Computed values

optB86b-vdW gives alunite (KAl$_{3}$(SO$_{4}$)$_{2}$(OH)$_{6}$) an energy of formation of -1.9 eV/atom. In experiments on KAl3(SO4)2(OH)6 (R-3m), the formation enthalpy is -5169.8 kJ/mol (alunite, 298 K, synthetic, almost stoichiometric).
SCAN predicts that aragonite-type strontium carbonate has a volume of 13 Å³/atom. Measurements on SrCO3 (Pnma) find a volume of 12.95 Å³/atom (diffraction).
MS2 predicts that tetragonal Ru$_{2}$Ge$_{3}$ has an energy of formation of -0.4 eV/atom.
vdW-DF3-opt2 predicts that CdI2-type cobalt(II) bromide (remark: in its own antiferromagnetic order) has a net moment of 0.0 μB/atom.
vdW-DF-cx gives Tm2S3 (Ia-3) a volume of 24 Å³/atom. In experiments on it, the volume is 24.35 Å³/atom (diffraction).
r2SCANh predicts that monoclinic gallium oxide has a lattice constant a of 12.218 Å, a lattice constant b of 3.029 Å, a lattice constant c of 5.793 Å and a cell angle β of 103.82 degrees. Measurements on Ga2O3 (C2/m) find a = 4.982, c = 13.433 Å (298 K, on the paper's own axes).
revPBE gives CsCl-type LuIr a lattice constant a of 3.379 Å. Measurements on it find a = 3.332 Å (CsCl type).
revPBE+D3 gives tremolite Ca$_{2}$Mg$_{5}$Si$_{8}$O$_{22}$(OH)$_{2}$ a static permittivity of 7. Experimentally, it has a static permittivity of 8 (tremolite, 298 K).
PBEsol predicts that cubic scandium fluoride has an isotropic shear modulus of 42.9 GPa, an isotropic Young's modulus of 112 GPa, an isotropic Poisson's ratio of 0.307, an elastic constant C11 of 253 GPa, an elastic constant C12 of 18.3 GPa and an elastic constant C13 of 18.3 GPa.
r2SCAN+rVV10 predicts that LaAl (#63) has a lattice constant a of 9.440 Å, a lattice constant b of 7.767 Å and a lattice constant c of 5.727 Å.
DD-RSH-CAM gives chrysoberyl (beryllium aluminate) (r2SCAN-optimized structure) a calculated least direct gap of 10.41 eV. In the lab, it shows a band gap of 9.0 eV (single crystal, 300 K, estimate from VUV reflection and luminescence excitation spectra).
BEEF-vdW gives rock-salt yttrium monosulfide a lattice constant a of 5.542 Å. Experimentally, YS (Fm-3m) has a = 5.5 Å (NaCl structure).
HSEsol predicts that potassium triniobate (KNb$_{3}$O$_{8}$) (#63) has a lattice constant a of 3.769 Å, a lattice constant b of 21.208 Å and a lattice constant c of 8.868 Å. In experiments on KNb3O8 (Cmcm), a = 3.799, b = 21.16, c = 8.903 Å (diffraction, on the paper's own axes).
r2SCAN predicts that brunogeierite (iron orthogermanate) has an energy of formation of -1.5 eV/atom.
PBEsol predicts that RbAg$_{2}$SbS$_{4}$ (#154) has an energy of formation of -0.4 eV/atom.
revTPSS predicts that pyrite-type NiSe2 (Pa-3) has a calculated band gap of 0.0 eV.